Computed values

Task: estimate the rSCAN result for trigonal Sr3HfMn2O9 (space group P-3m1).
Answer: computed bandgap 1.97 eV

Q: What does HSE06 give for triclinic Ag3AuCd2O8 (space group P-1)?
A: The computed bandgap is 2.09 eV.

Task: estimate the vdW-DF2 result for rhombohedral Sc4IrCoFe2 (space group R-3m).
Answer: computed bandgap 0.00 eV

Experimentally, unstrained BeO (wurtzite, P63mc) has a band gap of 10.6 eV.
Q: What does DD-RSH-CAM give for tetragonal BeO (space group P42/mnm) ((100)-plane biaxial strain: +2%)?
A: The computed bandgap is 11.10 eV.

Q: What does BEEF-vdW give for Ta2Ru5Co (space group P4/mmm) (+3% biaxial strain in the (100) plane, other dimensions held)?
A: The computed bandgap is 0.00 eV.

Task: estimate the HSE06 result for rhombohedral Li3NbS3Se (space group R3m).
Answer: computed bandgap 3.66 eV

Task: estimate the DSH result for orthorhombic AlOBr (space group Pmmn).
Answer: computed bandgap 6.74 eV

Task: estimate the LDA result for trigonal In2Sn2O5 (space group P-3m1).
Answer: computed bandgap 0.00 eV

Q: What does HSE06 give for orthorhombic PbAg2SnS4 (space group Imma)?
A: The computed bandgap is 0.00 eV.

Experimentally, YScO3 (amorphous) has a band gap of 6.0 eV (film).
Q: What does evGW@r²SCAN give for YScO3 (space group Pmn21)?
A: The computed bandgap is 4.41 eV.

Q: What does PBEsol give for monoclinic AuSb3O6 (space group P2/m) (remark: doubtful)?
A: The computed bandgap is 0.27 eV.

Q: What does LDA give for hexagonal USn (space group P63/mmc)?
A: The computed bandgap is 0.00 eV.

Task: estimate the SOGGA result for monoclinic Pb2SnMgTe4 (space group C2/m).
Answer: computed bandgap 0.32 eV

Q: What does HSE06 give for triclinic Sc2SO5 (space group P1) (pressurized to 5 GPa)?
A: The computed bandgap is 5.04 eV.

Task: estimate the HSE06 result for InAl2GaAs2Sb2 (space group Cm).
Answer: computed bandgap 1.04 eV

Q: What does r2SCAN give for orthorhombic Pd2Cu7Sn3 (space group Imm2) (at the lattice parameters of Ni2Cu7Sn3)?
A: The computed bandgap is 0.00 eV.